crystal & space group & system & method & volume [Å³/atom] & measured \\
\hline
In₂NbTi & P4/mmm, tetragonal & - & DFT-r2SCAN & 19.1 & - \\
Mg₂RbCsP₂ & P4mm, tetragonal & - & vdW-DF-cx & 27.7 & - \\
TlLaSeTe & R3m, rhombohedral & - & DFT-PBEsol & 33.4 & - \\
Sn₂Ru & I4/mcm, tetragonal & - & optB86b-vdW & 19.6 & volume = 19.37 Å³/atom (diffraction) \\
Ba2CaSnSe3S & Pm & - & optB88-vdW & 31.6 & - \\
LuZn3InO6 & R3m & - & DFT-PBEsol & 12.9 & - \\
Mg4ZnSe5 & I4/m & - & PBEsol0 & 19.6 & - \\
PbAgBaNaSe₄ & I-4, tetragonal & - & SevenNet-0 (machine-learned potential) & 30.7 & - \\
hexagonal osmium monoboride & - & - & optB88-vdW & 10.6 & - \\
Pb₃GeS₃Se & R3m, rhombohedral & - & DFT-r2SCAN & 25.7 & - \\
As₂TeSeCl₂ & P-1, triclinic & - & r2SCAN+D3(BJ) & 26.2 & - \\
copper & - & -1% uniaxial strain parallel to [001] & GFN1-xTB (tight binding) & 14.0 & unstrained Cu (Fm-3m): volume = 11.81 Å³/atom (diffraction) \\